Within LDA, D0a MoNi$_3$ (remark: doubtful: it includes the strain energy of another functional's geometry) is found to have an E$_{form}$ of -0.14 eV/atom. Within PBE, Ta$_3$W$_4$Ag (#6) (at 10 GPa) is found to have a mean atomic volume of 16.3 A^3/atom. Within r2SCAN, MgZn2O3 (Cm) (remark: doubtful: it includes the strain energy of another functional's geometry) is found to have an E − E(Cmc21 order, 33% unlike pairs) of -0.942 meV per atom. Within PBE+D3(BJ), WMoS$_2$Se$_2$ (#187) (+1.5% uniaxial strain along [1-100], other dimensions held) (remark: doubtful) is found to have a relative permittivity ε$_r$ (electronic contribution, averaged over directions) of 13.05 and a directionally averaged long-wavelength refractive index of 3.613. niobium phosphide (#109) (-0.8% biaxial strain in the (001) plane) was studied in PBEsol, where its calculated electronic band gap equals 0.00 eV. Experimentally, unstrained NbP (non-centrosymmetric tetragonal, I41md) has a band gap of 0 eV (metallic, no gap). Within PBE, TiSi$_2$O$_6$ (#5) (+1% biaxial strain in the (100) plane) is found to have a mean atomic volume of 14.5 A^3/atom. A 2D form of Bi$_2$SeTe$_2$ was studied in PBEsol (remark: doubtful), where its CBM depth below vacuum equals 4.84 eV. GeSSe (#156) was studied in optB88-vdW, where its isotropic shear modulus μ (Hill approximation) equals 18.44 GPa, its Hill-averaged Young's modulus equals 47.41 GPa, its c$_{11}$ equals 113.7 GPa, its c$_{12}$ equals 40.74 GPa, its c$_{13}$ equals 18.37 GPa and its c$_{33}$ equals 29.82 GPa. BeTe (Fm-3m) was studied in GFN1-xTB (tight binding), where its isotropic shear modulus μ (Hill approximation) equals 105.1 GPa, its Hill-averaged Young's modulus equals 235.5 GPa and its relative energy vs. the wurtzite polymorph equals 713.4 meV per atom. ordered ZnS$_{0.5}$Se$_{0.5}$ (#31) (+1.6% biaxial strain in the (010) plane, other dimensions held) was studied in PBE+D3(BJ), where its energy relative to the unstrained structure equals 5.185 meV per atom and its mean in-plane stress σ$_∥$ (positive = tensile) equals 2.403 GPa. Within LDA, Pb$_2$HfTiO$_6$ (#123) is found to have a calculated electronic band gap of 1.56 eV. Within MS2, BaSrCu$_4$O$_4$ (#119) (remark: doubtful: it includes the strain energy of another functional's geometry) is found to have an E$_{form}$ of -1.39 eV/atom. Within vdW-DF-cx, TiTaRu$_2$Si$_4$ (#10) (on the lattice of TiTaNi2Si4) is found to have a DOS within ~0.2 eV of E$_F$ of 0.640 states/eV per atom. GeZnTe$_2$ (#140) was studied in LDA (VWN), where its DOS within ~0.2 eV of E$_F$ equals 0.400 states/eV per atom. tetragonal zinc phosphide (+3% biaxial strain in the (100) plane, other dimensions held) was studied in PBEsol, where its average nearest-neighbor distance ⟨d$_{NN}$⟩ equals 2.369 Å, its shortest P–neighbor distance in the first coordination shell equals 2.324 Å and its maximum distance from P to its first-shell neighbors equals 2.648 Å. Within PBE, GeSc$_4$Te$_7$ (#164) (-0.8% biaxial strain in the (0001) plane) is found to have a calculated electronic band gap of 0.34 eV.